First-principles data

* MgRuSn4 [I4/mcm], Zn substituting for Mg, 1 in 4: BLYP (remark: doubtful: it includes the strain energy of another functional's geometry) substitution energy 0.64 eV
* rhombohedral ordered Ga0.5Al0.5P [R3m, no. 160]: PET-OMAD-S (machine-learned potential) Hill-averaged shear modulus G_H 43.68 GPa, Young's modulus (Voigt–Reuss–Hill average) 111.0 GPa
* magnesia, film with its surfaces parallel to the (110) planes, film thickness ~14 Å: LDA EA 2.58 eV
* tetragonal barium iron tantalate [P4/mmm, no. 123], N substitutional on O (next to 1 Ta), 8.33% N doping: GGA-PBE total spin moment per cell 8.452 μB, maximum local spin moment 3.443 μB
* orthorhombic Ge2 Nb1 Si6 Ta1 W6 [Fmm2, no. 42]: rSCAN (remark: doubtful: it includes the strain energy of another functional's geometry) mixing enthalpy with respect to Pmm2 TaW3Si3Ge and Pmm2 NbW3Si3Ge -0.002 meV atom⁻¹
* cubic ordered GaAs0.25P0.75 [P-43m, no. 215]: GFN1-xTB (tight binding) bulk modulus B_0 67 GPa
* monoclinic Nb1 Si4 W1 [C2/m, no. 12]: GGA-PBE unit cell dimension a 8.667 Å, b 3.256 Å, lattice parameter c 6.517 Å, calculated density 7.577 g/cm^3, mean nearest-neighbor separation 2.652 Å, β angle of the conventional unit cell 112.0 °
* wurtzite carborundum: GLLB-SC calculated band gap E_g 3.79 eV [experiment: band gap = 3.2 eV (2H)]
* tantalum(IV) sulfide, 2D sheet: PBE+SOC (remark: doubtful) electronic density of states near the Fermi level (within about 0.4 eV) 0.585 states/eV per atom
* monoclinic ordered WSe0.5Te1.5 [Pm, no. 6], Bi substitutional on Te (site 1 of 6), site fraction 1/12: PBE+D3(BJ) unit cell dimension a 6.307 Å, b 3.401 Å, lattice parameter c 13.31 Å, average bond length at the dopant site (3 nearest neighbors) 2.937 Å, volume change per atom -0.395 %
* Lu5Sc3Te [P-62m]: SevenNet-0 (machine-learned potential) formation energy -0.27 eV atom⁻¹
* tetragonal N1 Nb1 O1 [I41md, no. 109], (110) surface plane, slab thickness = 5.6 Å: HSE06@PBE EA 3.84 eV
* rhombohedral Co1 Ni1 Si4 [R-3m, no. 166]: r²SCAN electronic density of states near the Fermi level (within about 0.4 eV) 0.168 states/eV per atom
* In3GaP4 [P-43m]: GGA-PBE Hill-averaged shear modulus G_H 34.84 GPa, Young's modulus (Voigt–Reuss–Hill average) 88.27 GPa, mixing enthalpy with respect to F-43m InP and F-43m GaP 16.68 meV atom⁻¹, Poisson's ratio (Voigt–Reuss–Hill average) 0.267, H_V (empirical estimate) 5.262 GPa, longitudinal acoustic velocity (polycrystalline average) 4.946 km s⁻¹
* CsCdBr3 [P63/mmc]: revPBE (remark: doubtful: it includes the strain energy of another functional's geometry) formation energy -1.43 eV atom⁻¹ [experiment: formation enthalpy = -743 kJ/mol (powder, 298.1 K, solution calorimetry)]
* potassium magnesium trifluoride fluoroperovskite, Cu substitutional on Mg, site fraction 1/7: GGA-PBE substitution energy 6.41 eV